DFT results

rev-vdW-DF2 predicts that PdPtSe2 (R3m) (remark: doubtful) has a c-axis length of 19.28 angstrom.
r²SCAN+rVV10 predicts that PbSnO$_3$ (Cmcm, no. 63) has a volume per atom of 13.9 A^3/atom. In the lab, PbSnO3 (Fd-3m) shows a volume of 15.39 Å³/atom (diffraction).
r2SCAN gives CaSrHf2O6 (P4/mmm) (remark: doubtful) a hole eff. mass (directional harmonic avg.) of 1.256 m_0.
MACE-MPA-0 (machine-learned potential) predicts that tetragonal WSi$_2$ ((100) in-plane biaxial strain of -1%) has a min. optical phonon freq. at Γ (imag. as negative) of 248.1 cm-1.
vdW-DF-cx predicts that TlMgLaMoO$_6$ (F$\bar{4}$3m, no. 216) has a volume per atom of 12.6 A^3/atom.
LDA gives AgInAsI (R3m, no. 160) an E$_{form}$ of -0.26 eV per atom.
HSE06@PBE gives Be$_3$Zn$_3$S$_4$Se$_2$ (Cm, no. 8) (+1% uniaxial strain parallel to [001]) a calculated band gap E$_g$ of 3.91 eV.
PBE gives RhHgPb$_4$ (I422, no. 97) (-0.75% uniaxial strain parallel to [100]) a density of electronic states g(E) within roughly 0.2 eV on either side of the Fermi level of 0.592 states/eV per atom, a strain-induced change in total energy of 0.191 meV/atom and a uniaxial normal stress (compression negative) of -0.301 GPa.
r2SCAN predicts that NaMnO$_2$ (P$\bar{1}$, no. 2) (+1% uniaxial strain parallel to [001]) (remark: doubtful: it includes the strain energy of another functional's geometry) has a strain-induced change in total energy of 1.843 meV/atom.
SevenNet-l3i5+D3(BJ) (machine-learned potential) gives In$_2$O$_3$ (R3m, no. 160) (remark: without LO-TO splitting) an ω$_{max}$(Γ) of 580 cm-1. In experiments on In2O3 (Ia-3), the highest zone-centre phonon is 636 cm⁻¹ (at 10 K, by Raman spectroscopy, on a single crystal).
PBEsol predicts that BiCoS$_3$ (P4mm, no. 99) (-1% uniaxial strain parallel to [001]) has a density of electronic states g(E) within roughly 0.2 eV on either side of the Fermi level of 0.810 states/eV per atom and a uniaxial normal stress (compression negative) of -0.193 GPa.
rev-vdW-DF2 predicts that Sn6C5Ge (P3m1) has a volume per atom of 18.0 A^3/atom.
GW (G0W0 from PBE) predicts that MoCrS$_4$ (P$\bar{6}$m2, no. 187) ((0001) in-plane biaxial strain of +1.2%) has a calculated minimum direct band gap of 1.361 eV.
PBEsol gives RuPt (P$\bar{6}$m2, no. 187) (+3% biaxial strain parallel to (11$\bar{2}$0), zero out-of-plane strain) a density of electronic states g(E) within roughly 0.2 eV on either side of the Fermi level of 1.535 states/eV per atom, an average Fermi velocity of 3.349 10⁵ m/s, a strain-induced change in total energy of 50.47 meV/atom and a direction-averaged in-plane stress σ$_{ip}$ (positive for tension) of 17.89 GPa.
PBE gives SrMg$_2$N$_2$ (P$\bar{3}$m1, no. 164) a ρ$_{calc}$ of 3.716 g/cm^3, a nearest-neighbor distance averaged over all atoms of 2.294 angstrom, a cell length a of 3.640 angstrom, a c-axis length of 6.398 angstrom and an average distance from the Sr site to its 6 nearest neighbors of 2.760 angstrom. Measurements on it find a = 3.622, c = 6.359 Å.
PBE gives Li8PbO6 (R-3) a calculated band gap E$_g$ of 2.04 eV.
PBEsol gives CoCu (P-6m2) (+0.8% uniaxial strain along [11-20]) a magnetic moment of 0.83 μ_B/atom.
PBEsol gives beta-NaFeO2-type LiInS$_2$ an E$_{form}$ of -0.96 eV per atom.
MACE-MPA-0 (machine-learned potential) predicts that BaCaNb$_2$O$_6$ (P4/mmm, no. 123) (shear strain of +1.8% between the [001] and [110] directions) has a strain-induced change in total energy of 0.535 meV/atom and a shear stress τ of 0.696 GPa.
MACE-MPA-0+D3(BJ) (machine-learned potential) gives GaSc$_2$N$_3$ (P$\bar{3}$m1, no. 164) an E$_{form}$ of -1.48 eV per atom.
r2SCAN predicts that Pb$_2$SnTiO$_6$ (P4mm, no. 99) has a hole eff. mass (directional harmonic avg.) of 0.665 m_0.
PBEsol gives TaTiSi$_2$ (Cmmm, no. 65) a min. optical phonon freq. at Γ (imag. as negative) of 30.83 cm-1.
MS2 predicts that Ge$_7$Si (Cmm2, no. 35) ((001) in-plane biaxial strain of +2%) has a strain-induced change in total energy of 9.602 meV/atom and a direction-averaged in-plane stress σ$_{ip}$ (positive for tension) of 3.336 GPa.
PET-MAD-S 1.6 (machine-learned potential) gives α-BiB$_3$O$_6$ (+2.25% biaxial strain parallel to (100), zero out-of-plane strain) (remark: doubtful: it relaxed to a cell whose proportions differ from the given one's by over 8%) a min. optical phonon freq. at Γ (imag. as negative) of 122.1 cm-1.
RPBE predicts that Hf2SeTe3 (Pm) (remark: doubtful) has a density of electronic states g(E) within roughly 0.2 eV on either side of the Fermi level of 0.131 states/eV per atom.
rev-vdW-DF2 predicts that cubic diamond (C) has a Hill shear modulus of 516.9 GPa, a VRH Young's modulus of 1110 GPa, an energy relative to the P63/mmc phase of 42.54 meV/atom, a Poisson's ratio (Voigt–Reuss–Hill average) of 0.074 and a H$_V$ (empirical estimate) of 78.04 GPa. In experiments on it, the shear modulus is 530.6 GPa (diamond, 300 K), the Young's modulus is 1200 GPa (diamond, 298 K), the Poisson's ratio is 0.068 (diamond, treated as isotropic solid) and the Vickers hardness is 98.067 GPa (diamond).
vdW-DF gives Ba$_3$HfZr$_2$O$_9$ (P4/mmm, no. 123) a calculated minimum direct band gap of 3.519 eV.
WC gives Co$_3$PdB$_2$ (Fmm2, no. 42) (+3% uniaxial strain parallel to [001]) a density of electronic states g(E) within roughly 0.2 eV on either side of the Fermi level of 1.178 states/eV per atom, a spin polarization ratio near the Fermi energy of -54.40 % and a max. atomic spin moment m$_s$ of 0.966 Bohr magnetons.
MACE-MPA-0 (machine-learned potential) gives Pd$_3$Ni$_3$Mg$_2$N$_2$ (P4mm, no. 99) (remark: doubtful: it relaxed to a cell whose proportions differ from the given one's by over 8%) a min. optical phonon freq. at Γ (imag. as negative) of 28.43 cm-1.
SCAN predicts that IrCuAl (Fmmm, no. 69) (remark: doubtful: it relaxed to a cell whose proportions differ from the given one's by over 8%) has a volume per atom of 13.2 A^3/atom.
rev-vdW-DF2 gives HfPdSe4 (P2/m) an E$_{form}$ of -0.74 eV per atom.
PBE gives alpha-YC$_2$ ((100) in-plane biaxial strain of +2%) a c-axis length of 6.315 angstrom, a ρ$_{calc}$ of 4.354 g/cm^3, a nearest-neighbor distance averaged over all atoms of 1.706 angstrom, a shortest C–X distance (X in the first shell) of 1.306 angstrom, a first-shell C bond distance (max.) of 1.306 angstrom and a lattice strain perpendicular to the (100) planes of -1.123 %. Experiment gives unstrained YC2 (I4/mmm) a = 3.661, c = 6.173 Å and a density of 4.58 g/cm³ (X-ray density).